| compound | symmetry | theory | result | experimental value |
|---|---|---|---|---|
| LiAgGa₂Se₄ | #82 | HSE06+D3 | computed direct band gap 2.51 eV; ρ 5.14 g cm⁻³; decomposition energy ΔE_d (compound minus competing phases) -1 meV atom⁻¹ | Li0.5Ag0.5GaSe2 (alloy, I-42d): band gap = 2.2 eV |
| Cd₄BeS₅ | #82 | HSE06 | computed direct band gap 2.60 eV | - |